First-principles data

Q: What does DFT (PBE) give for orthorhombic Os$_4$PrSi$_2$ (No. 65)?
A: The ρ is 13.82 g/cc, the E$_{compound}$ − E$_{competing}$ phases is 18 meV per atom and the density of states at the Fermi energy is 0.55 per eV per atom.

Q: What does DFT (r2SCAN) give for Dion–Jacobson layered perovskite Ta$_3$Sr$_2$RbO$_{10}$?
A: The shear modulus is 34 GPa and the elastic modulus (E) is 92 GPa.

Task: estimate the hybrid DFT (HSE06) result for cubic Ag$_3$AsO$_4$ (No. 218).
Answer: magnetic moment per atom 0.00 μB/atom

Q: What does hybrid DFT (HSE06) give for orthorhombic Ti$_4$CBi$_2$ (No. 51)?
A: The calculated energy gap is 0.00 eV.

Task: estimate the r2SCAN+rVV10 result for 2H-TaS$_2$ (remark: the magnetic order is undecided).
Answer: Fermi-level spin polarization magnitude 52 %

Q: What does DFT (r2SCAN) give for rhombohedral TaHfBiS$_6$ (No. 146)?
A: The formation enthalpy is -1.11 eV atom⁻¹.

Task: estimate the AFQMC on cohesion (with the RPA's size correction) result for hexagonal BeKSb (No. 187).
Answer: atomisation energy per atom calculated with AFQMC 2.75 eV atom⁻¹ and proportion of the cohesion energy arising from correlation effects 41 %

Task: estimate the hybrid DFT (HSE06) result for K2NiCl6 (P63mc).
Answer: calculated minimum direct band gap 1.91 eV

In experiments on Hg (P21/c), the volume is 45.13 Å³/atom (diffraction).
Q: What does DFT (r2SCAN) give for hexagonal Hg (No. 194)?
A: The average volume per atom is 28.1 A^3/atom.

Q: What does DFT (r2SCAN) give for tetragonal GaZr (No. 141)?
A: The shear modulus is 83 GPa and the elastic modulus (E) is 203 GPa.

Task: estimate the r2SCAN+rVV10 result for triclinic AuCuK$_2$Cl$_6$ (No. 2).
Answer: formation enthalpy -1.32 eV atom⁻¹

Task: estimate the r2SCAN+rVV10 result for trigonal VNbTl$_2$Cl$_6$ (No. 164).
Answer: ρ 5.17 g/cc, E$_{compound}$ − E$_{competing}$ phases 88 meV per atom and E$_{coh}$ 3.84 eV atom⁻¹

Task: estimate the DD-r2SCANH with spin-orbit coupling result for orthorhombic PtBa$_2$H$_6$ (No. 64).
Answer: calculated energy gap 3.04 eV

Q: What does DFT (r2SCAN) give for monoclinic CuK$_2$F$_4$ (No. 14)?
A: The formation enthalpy is -2.53 eV atom⁻¹.

Task: estimate the DFT (r2SCAN) result for cubic UCdBa$_2$O$_6$ (No. 225).
Answer: average volume per atom 16.2 A^3/atom

Task: estimate the DFT (PBE) result for tetragonal Re$_2$CaB$_2$ (No. 139).
Answer: ρ 8.61 g/cc, E$_{compound}$ − E$_{competing}$ phases 189 meV per atom, E$_{coh}$ 6.10 eV atom⁻¹ and density of states at the Fermi energy 0.45 per eV per atom